Simulation summary

Formula & Symmetry & Case & Method & Remark & Result & expt. \\
\hline
tetragonal CuPb2S6W & #87 & - & PET-MAD-S 1.6 (machine-learned potential) & without LO-TO splitting & top optical phonon 418 cm-1 & - \\
monoclinic Ge11Sn5 & #6 & - & r2SCAN & - & lattice constant a 7.299 Å; lattice constant b 4.213 Å; lattice constant c 13.83 Å; density 5.437 g/cm³; mean distance to the nearest neighbour 2.520 Å; β of the conventional cell 90.05 ° & - \\
GaAl7P8 & Pm & -2% uniaxial strain along [010] & PET-MAD-S 1.6 (machine-learned potential) & - & energy relative to the unstrained cell 3.345 meV/atom; uniaxial stress, positive in tension -2.669 GPa & - \\
rhombohedral AgBiSe2 & #166 & - & LDA & - & energy of formation -0.22 eV/atom & AgBiSe2 (P-3m1): formation enthalpy -94.1 kJ/mol, or -0.244 eV/atom (298 K, EMF) \\
rhombohedral C2Hf4N3Ti & #160 & +0.75% uniaxial deformation along [0001] & r2SCAN & - & mean transverse strain -0.152 % & - \\
tetragonal FO2Ta & #123 & -3.6% [001] uniaxial strain, lateral dimensions fixed & HSE06@PBE & - & theoretical smallest direct gap 4.309 eV & unstrained FO2Ta (perovskite-type with empty A site, Pm-3m): band gap 4.1 eV (powder, diffuse reflectance) \\
LiInO2 & P63/mmc & - & LDA & - & theoretical smallest direct gap 1.966 eV & - \\
BaCaTi2O6 & P4/mmm & -2.4% biaxial strain in the (110) plane & LDA & - & volume 11.3 Å³/atom & - \\